SiGe [Pmm2] was studied in optB88-vdW, where its formation energy equals 0.0 eV per atom.
Within r2SCAN+rVV10, Ge2Au2Te5 [P-3m1] (remark: doubtful: it includes the strain energy of another functional's geometry) is found to have a formation energy of 0.0 eV per atom.
V$_{2}$BiLiO$_{7}$ [C2] was studied in PBEsol, where its formation energy equals -2.2 eV per atom.
Within LDA, SnPdAuIn [P3m1] (remark: doubtful: it includes the strain energy of another functional's geometry) is found to have a formation energy of -0.4 eV per atom.
WTiN$_{2}$ [P3m1] was studied in LAK (remark: doubtful: it includes the strain energy of another functional's geometry), where its formation energy equals -0.8 eV per atom.
Within PET-OMAD-S+D3(BJ) (machine-learned potential), Cd$_{3}$SeTe$_{2}$ [P3m1] (ordered P3m1 structure with 17% unlike-atom pairs) is found to have a formation energy of -0.3 eV per atom.
Sc$_{2}$Sb$_{2}$SeTe$_{5}$ [R3m] was studied in optB88-vdW (remark: doubtful: it includes the strain energy of another functional's geometry), where its formation energy equals -0.8 eV per atom.
Hf$_{2}$ScKO$_{6}$ [P4/mmm] was studied in revTPSS (remark: doubtful: it includes the strain energy of another functional's geometry), where its formation energy equals -3.0 eV per atom.
Within PBE, MgS [P63mc] is found to have a formation energy of -1.4 eV per atom. Experimentally, MgS (Fm-3m) has a formation enthalpy of -347 kJ/mol (298 K).
Within PBEsol, copper cobalt tin sulfide (Cu$_{2}$CoSnS$_{4}$) [Fmm2] is found to have a formation energy of -0.3 eV per atom.
Within PET-OMat-S (machine-learned potential), beta-ditantalum nitride is found to have a formation energy of -0.9 eV per atom. In the lab, it shows a formation enthalpy of -270.7 kJ/mol (298.15 K, combustion bomb calorimetry).
B2NP [P-3m1] was studied in LDA (remark: doubtful: it includes the strain energy of another functional's geometry), where its formation energy equals 1.0 eV per atom.
AlInSc$_{2}$N$_{4}$ [P2/m] was studied in SevenNet-l3i5 (machine-learned potential), where its formation energy equals -1.1 eV per atom.
Sn$_{2}$HfSiO$_{8}$ [P2/m] was studied in PBEsol, where its formation energy equals -2.4 eV per atom.
Within PBE, HZO (HfZrO$_{4}$) [P2$_{1}$/c] is found to have a formation energy of -3.4 eV per atom.
Within MACE-MPA-0 (machine-learned potential), MnCdAu$_{2}$Cl$_{6}$ [R3] (remark: doubtful: it relaxed to a cell whose proportions differ from the given one's by over 8%) is found to have a formation energy of -0.8 eV per atom.
In$_{8}$CdAu [C222] was studied in PBEsol, where its formation energy equals 0.0 eV per atom.
Within PBE+D3(BJ), Zn$_{2}$Mg$_{3}$Se$_{5}$ [Immm] is found to have a formation energy of -1.0 eV per atom.
La$_{3}$CaAs$_{3}$S [P$\bar{6}$m2] was studied in PBEsol, where its formation energy equals -1.3 eV per atom.
Within PET-OMat-S (machine-learned potential), InScN$_{2}$ [C2/m] is found to have a formation energy of -0.8 eV per atom.
Within LAK, Hf5Te4 [I4/m] (remark: doubtful: it includes the strain energy of another functional's geometry) is found to have a formation energy of -0.5 eV per atom.
Al$_{2}$CuRu [P4/mmm] was studied in SevenNet-0 (machine-learned potential), where its formation energy equals -0.6 eV per atom.
Within WC, tetragonal scheelite bismuth vanadate (remark: doubtful: it includes the strain energy of another functional's geometry) is found to have a formation energy of -2.1 eV per atom.
Within revTPSS, NiRuCo$_{2}$ [Cmmm] (remark: doubtful: it includes the strain energy of another functional's geometry) is found to have a formation energy of 0.2 eV per atom.
Within PBEsol, Al$_{4}$AsN$_{3}$ [P$\bar{4}$3m] is found to have a formation energy of -0.8 eV per atom.
Within PBE, Pb2SnS2Te [Immm] is found to have a formation energy of -0.4 eV per atom.
Within PBEsol, AgScGe [P$\bar{6}$2m] is found to have a formation energy of -0.6 eV per atom.
Within MACE-MPA-0 (machine-learned potential), Re2STe3 [P3m1] (remark: doubtful: it includes the strain energy of another functional's geometry) is found to have a formation energy of 0.1 eV per atom.
Within SCAN, TiTaSi4 [F222] (remark: doubtful: it includes the strain energy of another functional's geometry) is found to have a formation energy of -0.5 eV per atom.
Within MACE-MPA-0 (machine-learned potential), Sr2SbNbO6 [Pmm2] (remark: doubtful: it includes the strain energy of another functional's geometry) is found to have a formation energy of -2.5 eV per atom.
Cd$_{6}$As$_{3}$Bi [R$\bar{3}$m] was studied in LDA, where its formation energy equals 0.2 eV per atom.
Within r2SCAN, Zn$_{2}$CdMgO$_{4}$ [Pm] (remark: doubtful: it includes the strain energy of another functional's geometry) is found to have a formation energy of -1.8 eV per atom.